First-principles data

trigonal Cr2TiW2N5 (P3m1, no. 156) (+2% (0001) biaxial strain, out-of-plane dimension fixed) was studied in HSE (remark: doubtful), where its maximum spin magnetic moment on a single atom equals 2.278 μ_B.
cubic BaVS3 (Pm-3m, no. 221) (under 2 GPa pressure) was studied in rev-vdW-DF2 (remark: doubtful), where its maximum spin magnetic moment on a single atom equals 0.260 μ_B.
Within HLE17, monoclinic Sr2CuSb2O8 (C2/m, no. 12) (using the Sr2CuP2O8 cell parameters) is found to have a maximum spin magnetic moment on a single atom of 0.555 μ_B.
Within DD-r2SCANH, tetragonal Rb2MoOCl5 (I4mm, no. 107) (-1% (110) biaxial strain) is found to have a maximum spin magnetic moment on a single atom of 0.942 μ_B.
orthorhombic VSnO4 (Pmn21, no. 31) was studied in HSE, where its maximum spin magnetic moment on a single atom equals 0.845 μ_B.
hexagonal Mo3Co2Ni (P-6m2, no. 187) was studied in vdW-DF-cx (remark: doubtful: the run may have ended in a false, metastable or unconverged electronic or spin state), where its maximum spin magnetic moment on a single atom equals 0.000 μ_B.
Within GGA-PBEsol, rhombohedral TlAgMnSnBr6 (R3, no. 146) is found to have a maximum spin magnetic moment on a single atom of 4.330 μ_B and a median of the optical transition energies of 4.988 eV.
Within HSE, cubic Ni8N (Fm-3m, no. 225) is found to have a maximum spin magnetic moment on a single atom of 0.731 μ_B.
RbCr5S8 (C2/m) (+1.5% biaxial strain in the (001) plane, other dimensions held) was studied in AM05, where its maximum spin magnetic moment on a single atom equals 3.097 μ_B.
Ca2RuO4 (Cmce) was studied in HSE, where its maximum spin magnetic moment on a single atom equals 1.522 μ_B. When Ca2RuO4 (S-Pbca (insulating)) is measured, the ordered moment is 1.3 μB (for Ru, neutron powder diffraction).
tetragonal MnPd5Bi (P4/mmm, no. 123) (parallel spin configuration) was studied in LDA (VWN), where its maximum spin magnetic moment on a single atom equals 3.836 μ_B.
Within TM, Na2MnF6 (P-31m) (spins alternating (0001) planes) is found to have a maximum spin magnetic moment on a single atom of 2.683 μ_B.
cubic Mn2RuSn (F-43m, no. 216) (up-down-up-down spin configuration) was studied in GGA-PBEsol, where its maximum spin magnetic moment on a single atom equals 2.982 μ_B.
monoclinic SrCaIrGaO6 (Cm, no. 8) (under uniaxial strain of +2% in the [001] direction, other dimensions fixed) was studied in r²SCAN, where its maximum spin magnetic moment on a single atom equals 1.104 μ_B, its elastic strain energy equals 4.163 meV/atom and its σ_uniaxial (tensile > 0) equals 5.984 GPa.
Within PBEsol+SOC, tetragonal CrPt5 (P4/mmm, no. 123) (remark: doubtful: the run may have ended in a false, metastable or unconverged electronic or spin state) is found to have a maximum spin magnetic moment on a single atom of 0.367 μ_B and a largest absolute orbital contribution to an atom's magnetic moment of 0.009 μ_B.
Within GGA-PBEsol, orthorhombic Fe5CoPt4 (Cmmm, no. 65) (using the Fe5CoNi4 cell parameters) is found to have a maximum spin magnetic moment on a single atom of 2.338 μ_B.
Within HSEsol, rhombohedral Ba6Ni5O15 (R32, no. 155) is found to have a maximum spin magnetic moment on a single atom of 1.685 μ_B.
Within r²SCAN, cubic Mn2O3 (Ia-3, no. 206) is found to have a maximum spin magnetic moment on a single atom of 3.568 μ_B. In experiments on Mn2O3 (Pbca), the ordered moment is 3.1 μB (for Mn, 2 K, neutron powder diffraction).
Within GGA-PBEsol, monoclinic NaCa2Fe2N3 (Cc, no. 9) is found to have a maximum spin magnetic moment on a single atom of 1.839 μ_B.
trigonal RaMnSeO6 (P312, no. 149) (under 6 GPa pressure) was studied in HSEsol, where its maximum spin magnetic moment on a single atom equals 2.881 μ_B.
Within MS0, Nb2MoReTe8 (P3m1) is found to have a maximum spin magnetic moment on a single atom of 0.505 μ_B.
Within MN15-L, elpasolite Cs2KCoF6 is found to have a maximum spin magnetic moment on a single atom of 0.001 μ_B.
rhombohedral CdLa2MnO6 (R-3, no. 148) (using the MgLa2MnO6 cell parameters) was studied in vdW-DF-cx, where its maximum spin magnetic moment on a single atom equals 2.496 μ_B.
tetragonal O (P41212, no. 92) (under 4 GPa pressure) was studied in rVV10, where its maximum spin magnetic moment on a single atom equals 0.647 μ_B.